Computed values

wurtzite Si₀.₅Ge₀.₅; HSE06 hybrid DFT; calculated bandgap energy: 1.0 eV; vs measured: Si0.5Ge0.5 (alloy, amorphous): optical gap 1.45 eV (film, hydrogenated a-Si,Ge:H, about 50 at.% Ge, glow discharge, Tauc plot)
S₂W, freestanding sheet; r2SCAN meta-GGA; calculated bandgap energy: 1.9 eV
ordered Sn₀.₂₅Ge₀.₂₅Si₀.₅O₂ [C2], under biaxial strain of +2% in the (010) plane, other dimensions fixed; PBE0@PBE; calculated bandgap energy: 6.1 eV
HfSSe [P3m1], shear strain of +4.5% between the [1-100] and [0001] directions; GW (G₀W₀@PBE); calculated bandgap energy: 1.2 eV
CrMo₃N₄ [P2/m]; LAK (remark: doubtful); calculated bandgap energy: 0.0 eV
Br₃CsCu₂ [Cmcm]; HSEsol; calculated bandgap energy: 3.2 eV; vs measured: optical gap 3.89 eV (powder, photoluminescence excitation peak at room temperature)
MgMnO₂ [C2/m]; DFT (PBE); calculated bandgap energy: 1.2 eV
NbO₆RuSr₂ [P4/mmm]; DFT (PBE); calculated bandgap energy: 0.0 eV
CSi11 [C2]; DFT (PBE); calculated bandgap energy: 0.4 eV
AgInS₂ [Aem2]; r2SCAN meta-GGA; calculated bandgap energy: 0.0 eV; vs measured: AgInS2 (tetragonal chalcopyrite, I-42d): band gap 1.87 eV
GaNaSeTe, freestanding sheet, cell parameters taken from InGaSeTe; r2SCAN meta-GGA; calculated bandgap energy: 0.0 eV
ordered Ge₀.₅Si₀.₅O₂ [Cmmm]; GW (G₀W₀@PBE); calculated bandgap energy: 5.5 eV
GeH₂O₄Pb [I-42d], at p = 6 GPa; DFT (PBEsol); calculated bandgap energy: 3.8 eV
2H-SSeW, (0001) biaxial strain, ε = +2%; HSE06@PBE; calculated bandgap energy: 1.2 eV; vs measured: SSeW (P3m1): optical gap 1.9 eV (film, 1 layer, 0 K, photoluminescence)
magnesiochromite (Cr₂MgO₄); DFT (PBE) (remark: not the ground state); calculated bandgap energy: 1.0 eV; vs measured: Cr2MgO4 (Fd-3m): band gap 3.1 eV (nanostructure)
NbS₈TiW₂ [P3m1], (0001) biaxial strain, ε = -1%; PBE+D3(BJ); calculated bandgap energy: 0.0 eV
TaNb5N6 [Cm], +3% biaxial strain in the (001) plane, other dimensions held; DFT (PBE); calculated bandgap energy: 0.0 eV
Sc2Ge2S5 [P-3m1]; GW (G₀W₀@PBE); calculated bandgap energy: 1.3 eV
AlAsGa₅N₅ [Cm]; DFT (PBEsol); calculated bandgap energy: 0.0 eV
wurtzite AlAs [P63mc], -1.2% uniaxial strain along [11-20]; HSE06@PBE; calculated bandgap energy: 2.3 eV; vs measured: unstrained AlAs (F-43m): band gap 2.16 eV (approximate)
O₂Ti(B), under biaxial strain of -3% in the (001) plane, other dimensions fixed; DFT (PBEsol); calculated bandgap energy: 3.0 eV; vs measured: TiO2 (TiO2 (B), C2/m): band gap 3.0 eV (n-type)
Pb₃S₂Se [Immm]; HSE06@PBE; calculated bandgap energy: 0.6 eV
Be₂MgP₂ [P-3m1], under uniaxial strain of -2.4% in the [11-20] direction; HSE06@PBE; calculated bandgap energy: 1.0 eV
Be₃MgO₄ [I-42m], (100) biaxial strain, ε = -0.5%; r2SCAN meta-GGA; calculated bandgap energy: 6.7 eV